Calculated properties

According to PBEsol, InTlF6 (R-3) has a calculated band gap of 2.83 eV.
At the AM05 level, ScGa2N3 (Amm2) (on the lattice of ScAl2N3) shows a calculated band gap of 1.25 eV.
At the TPSSh level, Cd5Hg3S8 (P3m1) (ordered, space group P3m1, 38% unlike pairs) shows a calculated band gap of 1.14 eV.
According to HSE06, BaMgIn3 (I-4m2) (at 2 GPa) has a calculated band gap of 0.00 eV.
According to r2SCAN+D4, C2HgN2Se2 (P2_1/c) (-3% axial strain along [010] at fixed cross-section) has a calculated band gap of 2.40 eV.
As measured, BaTi2O5 (C2) has an optical gap of 3.4 eV (roughly, at an unstated temperature, from the optical absorption edge, on a single crystal). At the B3PW91 level, BaTi2O5 (Pnma) ((100) biaxial strain, ε = +1.5%) shows a calculated band gap of 4.66 eV.
At the GW (G₀W₀@HSE06) level, InSnS3 (C2/m) (in the InGeS3 lattice) shows a calculated band gap of 2.02 eV.
According to r2SCAN0, C17H15PO4 (P1) has a calculated band gap of 4.78 eV.
According to HSEsol, ScPd6Bi (P4/mmm) has a calculated band gap of 0.00 eV.
According to r2SCAN, Lu2AsTe (P6_3/mmc) has a calculated band gap of 0.00 eV.
At the HSE06 level, CdZrN2 (I41/amd) (+1% uniaxial strain along [001]) shows a calculated band gap of 1.48 eV.
At the r2SCAN level, BaScAuTe3 (Cmcm) shows a calculated band gap of 0.56 eV.